Simulation summary

formula	space group	system	experiment	theory	remark	result
RhPt7	Fm-3m	-	-	r2SCAN	-	average volume per atom 15.1 Å³ per atom
Zr2Fe3Si	P63/mmc	(0001) face	-	RPBE	-	energy of oxygen adsorption with the revised Perdew–Burke–Ernzerhof (RPBE) functional -1.325 eV
AgMgF3	Pnma	neutral Ag vacancy	-	r²SCAN+rVV10	-	change in total cell magnetization due to one vacancy 1 μ_B
CaRu2B2	I4/mmm	-	-	PBEsol	-	average volume per atom 15.2 Å³ per atom
MgSn(BO3)2	R-3	(10-17) face	-	r2SCAN	-	surface energy 1.14 J/m^2
pyrochlore Y2Mn2O7	-	-	-	r²SCAN, with HSE06's ε∞	-	static k value 20.6
LaMg2Si2	P4/mmm	-	-	r2SCAN	-	average volume per atom 21.7 Å³ per atom
Na2Ni(CN)4·3H2O	P-1	-	-	r2SCAN	-	elongation of the Wulff shape 1.09; flatness of the crystal's equilibrium form 2.14; relative area of the most exposed facet family in the Wulff construction 19 %; weighted surface energy γ̄ (Wulff shape) 0.22 J/m^2; formation energy of a 5-nanometer particle -0.528 eV per atom; Wulff shape sphericity Ψ 0.80
kyawthuite (BiSbO4)	-	-	-	HSE06	-	theoretical Eg^dir 4.39 eV; density ρ 8.25 g/cm³; energy relative to competing phases -67 meV per atom
Li2Sr3Sn5	Cmcm	-	-	r2SCAN	-	formation energy from the elements -0.62 eV per atom
Rb3AsS4	Pnma	-	-	HSE06	-	theoretical Eg^dir 3.32 eV; theoretical fundamental gap including spin–orbit effects 3.32 eV
Cs2SiAs2	Ibam	-	volume = 35.06 Å³/atom (diffraction)	r²SCAN+rVV10	-	average volume per atom 35.0 Å³ per atom
MnGeBr4	C2/m	-	-	r²SCAN+U+rVV10	-	formation energy from the elements -0.90 eV per atom
AcGaN	R-3m	-	-	r²SCAN, harmonic	-	r2SCAN frequency of the lowest optical mode at Γ (negative values denote imaginary frequencies) 90 1/cm; r2SCAN wavenumber of the highest optical mode at Γ excluding the non-analytical term 472 1/cm; lowest phonon frequency at cell-doubling wave vectors from r2SCAN (negative values denote imaginary modes) 48 1/cm; max. imag. phonon freq. (r2SCAN, listed as negative, 0 if none) 0 1/cm; highest frequency in the r²SCAN phonon dispersion 498 1/cm; average phonon frequency (r2SCAN) 213 1/cm
Rb2MoF8	Pnma	-	-	HSE06	-	theoretical Eg^dir 4.33 eV; theoretical fundamental gap including spin–orbit effects 4.33 eV
Pu2Hg3Bi3	Pmmm	-	-	r2SCAN	-	formation energy from the elements -0.40 eV per atom
Bi4Sb2S9	C2/c	-	-	r²SCAN+rVV10	-	theoretical electronic band gap 1.49 eV
LaCoGe	P4/nmm	-	volume = 20.60 Å³/atom (diffraction)	r2SCAN	-	average volume per atom 21.2 Å³ per atom
V5C2	C2/c	interstitial P	-	r2SCAN	with one C atom pushed out of its site, with the framework broken	interstitial phosphorus binding energy 0.99 eV
Zr6PdZn	I4/mmm	-	-	r2SCAN	-	total magnetic moment per atom 0.00 μB per atom
Cd16Be7MoO24	Pm	(011) face	-	r2SCAN	-	surface energy 0.81 J/m^2
ThBe2	P6/mmm	-	-	r²SCAN+rVV10	-	formation energy from the elements 0.13 eV per atom
Cd2Sb2O7	Fd-3m	neutral O vacancy, O-rich	-	r2SCAN	-	E_f 3.32 eV
Nb2Ni3Ga	P63/mmc	(11-22) face	-	r2SCAN	-	WF 4.43 eV